Computed values

- Ti5AgIn4 in P4/mmm: r2SCAN formation energy -0.18 eV per atom
- 2H-zinc(II) sulfide, started as wurtzite: r2SCAN (remark: without LO-TO splitting) highest zone-center phonon frequency 339 cm⁻¹ [experimental value: ZnS (F-43m): highest zone-centre phonon 276.9 cm⁻¹ (inelastic neutron scattering at room temperature)]
- Ba2CoOsO6 in P4/mmm, P4/mmm order with 33% unlike pairs: LDA density of states within about 0.4 eV of the Fermi level 0.639 states/eV per atom, spin polarisation near the Fermi level -38.40 %, largest spin moment on one atom 2.153 μB
- Y2ReRu2 in Immm: r2SCAN formation energy -0.26 eV per atom
- MnIr3Al2 in P-3m1: HSE06 net magnetic moment 0.74 μB per atom
- indium monoselenide (InSe) in I4/mmm: HSE06 (remark: doubtful: it includes the strain energy of another functional's geometry) formation energy -0.53 eV per atom [experimental value: InSe (rhombohedral, R3m): formation enthalpy -118 kJ/mol (298 K)]
- rutile vanadium dioxide, +1.2% uniaxial strain along [110]: vdW-DF-cx net magnetic moment 0.33 μB per atom
- Nb2V2C3 in C2/m: HSE06 lowest optical phonon at the zone centre (negative if imaginary) 192.8 cm⁻¹
- C8H8N4O2 in P21/c, at 2 GPa: r2SCAN+D3(BJ)-ATM volume 8.0 Å³ per atom [experimental value: C8H8N4O2 (P21/c) at ambient pressure: volume 8.95 Å³/atom (100 K, diffraction)]
- K5PtAuO2 in P4/mmm: PBEsol formation energy -0.72 eV per atom
- akimotoite (magnesium metasilicate) in R-3, -3% uniaxial strain along [1-100]: HSE06 lattice constant c 13.62 Å, density 3.879 g/cm³, mean distance to the nearest neighbour 1.795 Å, shortest distance from Mg to its first shell of neighbours 1.969 Å, longest distance from Mg to its first shell of neighbours 2.191 Å, mean transverse strain 0.754 % [experimental value: unstrained MgSiO3 (akimotoite, R-3): density 3.8 g/cm³; unstrained MgSiO3 (ilmenite, R-3): a = 4.72, c = 13.52 Å]
- MgNiO2 in P4/mmm: r2SCAN formation energy -2.09 eV per atom